How well do first-principles methods describe SrNb8O14 (Pbam)?

Volume: lab: 12.34 Å³/atom (diffraction) | calculated: PBEsol 12.1 Å³/atom; r2SCAN 12.31 Å³/atom; HSE06 12.17 Å³/atom